DFT results

formula  space group  system  experiment  theory  remark  result
orthorhombic ZnSiO3  Imm2  N incorporated on the O sublattice (site 3 of 4), 1/30 substitution  -  HSE06@PBE  doubtful  computed width of the largest electronic gap close to E_F 2.588 eV
hexagonal Co3Ru  P63/mmc  (0001) surface plane, slab thickness = 8.0 Å  -  PBE  -  work function φ 5.06 eV
akimotoite (MgSiO3)  -  -  MgSiO3 (enstatite, Pbca): band gap = 8.8 eV (300 K, normal-incidence specular reflectance)  HSE06@PBE  -  computed lowest direct bandgap 7.775 eV
cubic AlN  F-43m  (110) surface plane, slab thickness = 6.2 Å  AlN (F-43m): smallest direct gap = 5.93 eV (film, spectroscopic ellipsometry)  HSE03  -  computed lowest direct bandgap 3.632 eV
wurtzite GaAs  P63mc  (11-20) surface, 12.0 Å film  GaAs (F-43m): surface energy = 0.76 J/m² (single crystal, (110) face, double cantilever beam)  PBEsol  -  surface energy 0.61 J m-2
orthorhombic RuIrO4  Cmmm  P incorporated on the O sublattice (next to 2 Ir and 1 Ru), 1-in-16 doping, with -1.5% equibiaxial strain parallel to (100), a {110} plane of the underlying tetragonal lattice  -  PBEsol  -  a 6.232 Å; b 6.629 Å; unit cell dimension c 3.087 Å; average distance from the dopant site to its 3 nearest neighbors 2.128 Å; volumetric strain based on volume per atom 3.954 %
orthorhombic Si6CGe5  Pmm2  neutral antisite C on the Si sublattice (site 4 of 4), 48-atom supercell, elemental reference states  -  rSCAN  doubtful: it includes the strain energy of another functional's geometry  formation enthalpy 2.27 eV
AuBe5-type HfNi5  -  neutral antisite Hf on the Ni sublattice (16-fold site), Ni-rich environment, 24 atoms per supercell  -  PET-OMat-S (machine-learned potential)  -  formation enthalpy 0.78 eV
alpha-MoO3  Pnma  2D slab, 2-layer slab  -  vdW-DF-cx  -  electron band mass 0.59 mₑ
trigonal Hf3ZrSe8  P-3m1  2D slab, 1 monolayer  -  MACE-MPA-0+D3(BJ) (machine-learned potential)  -  cleaving energy 0.43 J m-2
cubic PdGe  P213  -  -  PBE  doubtful: the average over energy may be far from the value at the Fermi level itself, and can even change the other way  D(E) averaged from about 0.4 eV below to about 0.4 eV above E_F 0.356 states/eV per atom
Ta2O5  Cmmm  -  Ta2O5 (phase not stated): formation enthalpy = -486 kcal/mol (298 K)  PBEsol  -  heat of formation -2.84 eV per atom
monoclinic Ge9Si7  Pm  neutral Ge monovacancy (site 8 of 9), Ge-rich environment, 32 atoms per supercell  -  LDA  doubtful: it includes the strain energy of another functional's geometry  formation enthalpy 2.65 eV
hexagonal HfMoN2  P-6m2  -  -  r²SCAN  -  a 3.618 Å; unit cell dimension c 4.442 Å
orthorhombic Ta2Nb2C3N  Cmm2  -  -  PET-OMAD-S (machine-learned potential)  -  modulus of rigidity (Hill average) 137.9 GPa; Hill Young's modulus E_H 354.6 GPa; maximum zone-centre phonon frequency ω_max of the modelled cell 577.8 cm-1; ΔH_mix relative to TaNbN2 (Pmm2) and TaNbC2 (Pmm2) -23.90 meV atom⁻¹
monoclinic In2AlBP4  Cm  -  -  PBEsol  -  volume 20.1 Å³ per atom